{"compound": "monoclinic MnF3", "space_group": "#15", "system": "up-up-down-down spin configuration", "measured": "MnF3 (monoclinic, C2/c): ordered moment 4 μB (for Mn, neutron diffraction)", "method": "r2SCAN", "largest spin moment on one atom [μB]": 3.744, "energy relative to the parallel start [meV per Mn atom]": 106.6}
{"compound": "hexagonal CsCoCl3", "space_group": "#194", "measured": "ordered moment 3.11 μB (for Co, extrapolated to 0 K, by neutron diffraction, on a single crystal)", "method": "SCAN", "largest spin moment on one atom [μB]": 2.635}